DFT results

Calculations on Sc5In3 [I4/mmm, tetragonal] with r2SCAN meta-GGA yield a density of states within about 0.2 eV of the Fermi energy of 1.116 states/eV per atom.
Calculations on La2PtSb2 [P63/mmc] with SevenNet-l3i5 (machine-learned potential) yield a formation enthalpy of -1.23 eV atom⁻¹.
Calculations on rhombohedral BiFeO3 [R3c, rhombohedral] (strained +1.8% in shear between [1-100] and [11-20]) with r2SCAN+rVV10 yield a magnetic moment of 0.00 μB/atom. In the lab, BiFeO3 (perovskite) shows a saturation moment per atom of 0.01 μB (in a saturating field, 5 K, weak ferromagnetism of canted antiferromagnet, epitaxial film, SQUID magnetometry).
With r2SCAN meta-GGA, we obtain for LaPdP [P63/mmc] a density of states within about 0.2 eV of the Fermi energy of 0.220 states/eV per atom, a Voigt–Reuss–Hill shear modulus of 47.30 GPa, a VRH Young's modulus of 124.0 GPa, a C11 of 196.8 GPa, a C12 of 90.91 GPa and a C13 of 70.46 GPa.
With DFT (PBEsol), we obtain for ordered Hf0.5Zr0.5O2 [P-4m2, tetragonal] (-1.2% (001) biaxial strain) an effective mass of electrons of 0.84 mₑ.
Calculations on C18H10S4 [P-1, triclinic] with rVV10 (remark: doubtful: the cell isn't fully relaxed; without LO-TO splitting) yield a highest optical phonon frequency at Γ of 3127 1/cm.
With r2SCAN meta-GGA, we obtain for ordered Hg0.5Mg0.5Se [R3m, rhombohedral] (lattice parameters set to HgMgS2 values) an average nearest-neighbour interatomic distance of 2.485 Å and a mean distance between the selenium site and the 4 closest atoms of 2.512 Å.
Calculations on MnCo6 [C2/m, monoclinic] with DFT (PBEsol) (remark: doubtful) yield a mean distance between the cobalt site and the 12 closest atoms of 2.441 Å.
Calculations on WV2S6 [C2/m, monoclinic] with r2SCAN+rVV10 yield a mean atomic volume of 17.8 Å3/atom.
Calculations on CdHgSSe [P3m1, trigonal] (-0.8% (0001) biaxial strain) with HSE06 hybrid DFT yield a calculated band gap of 0.75 eV.
Calculations on CsRbNbCl4Br2 [I-4m2, tetragonal] (+3% axial strain in the [001] direction) with r2SCAN-L yield a density of states within about 0.2 eV of the Fermi energy of 1.271 states/eV per atom.
Calculations on C26H12Br4FeO2S12 [C2/c] (-1% biaxial strain in the (001) plane) with rVV10 yield a magnetic moment of 0.09 μB/atom.
With MACE-MPA-0 (machine-learned potential), we obtain for LaLuO3 [Imma, orthorhombic] (remark: without LO-TO splitting) a highest optical phonon frequency at Γ of 631 1/cm.
Calculations on TiVMo2O6 [R3, rhombohedral] with r2SCAN meta-GGA (remark: doubtful) yield a spin polarisation in the vicinity of the Fermi level of -28.67 % and a maximum site-projected spin moment of 1.643 μ_B.
Calculations on Al5PtNi2 [I4/mmm] with r2SCAN meta-GGA yield a mean atomic volume of 13.3 Å3/atom.
Calculations on Sc3S4 [C2/m, monoclinic] (-0.75% (010) biaxial strain) with TM yield a density of states within about 0.2 eV of the Fermi energy of 0.298 states/eV per atom.
Calculations on Ta3Cr2Mo4 [P-3m1] with vdW-DF-cx yield a density of states within about 0.2 eV of the Fermi energy of 0.597 states/eV per atom.
Calculations on Ba3ZnSe4 [R-3c, rhombohedral] (+0.8% axial strain in the [0001] direction) with SevenNet-0+D3(BJ) (machine-learned potential) yield a mean atomic volume of 32.2 Å3/atom.
With r2SCAN meta-GGA, we obtain for Sc2AgGa2 [P4/mbm, tetragonal] a density of states within about 0.2 eV of the Fermi energy of 0.597 states/eV per atom, a Voigt–Reuss–Hill shear modulus of 55.78 GPa, a VRH Young's modulus of 138.6 GPa, a C11 of 160.0 GPa, a C12 of 47.02 GPa and a C13 of 67.76 GPa.
With HSE06 hybrid DFT, we obtain for Sr4Cd5La [P4/mmm, tetragonal] a formation enthalpy of -0.32 eV atom⁻¹.
Calculations on Ca3In2O6 [I4/mmm, tetragonal] (lattice parameters set to Sr3In2O6 values) with TM yield a calculated smallest direct gap of 1.723 eV.
With PET-OMat-S (machine-learned potential), we obtain for Sr4IrAg3 [R-3m, rhombohedral] a Voigt–Reuss–Hill shear modulus of 16.85 GPa, a VRH Young's modulus of 43.69 GPa, a C11 of 57.75 GPa, a C12 of 26.92 GPa, a C13 of 21.65 GPa and a C33 of 66.30 GPa.
Calculations on HgSe [R3m, rhombohedral] (lattice parameters set to CdSe values) with DFT (PBEsol) yield a Voigt–Reuss–Hill shear modulus of 12.99 GPa, a VRH Young's modulus of 36.28 GPa, a C11 of 77.80 GPa, a C12 of 53.23 GPa, a C13 of 44.57 GPa and a C33 of 87.92 GPa. In experiments on unstrained HgSe (F-43m), the shear modulus is 14.8 GPa (isotropic average of measured elastic constants).
With HSE06 hybrid DFT, we obtain for NaIBr6 [P-1, triclinic] a calculated smallest direct gap of 2.423 eV.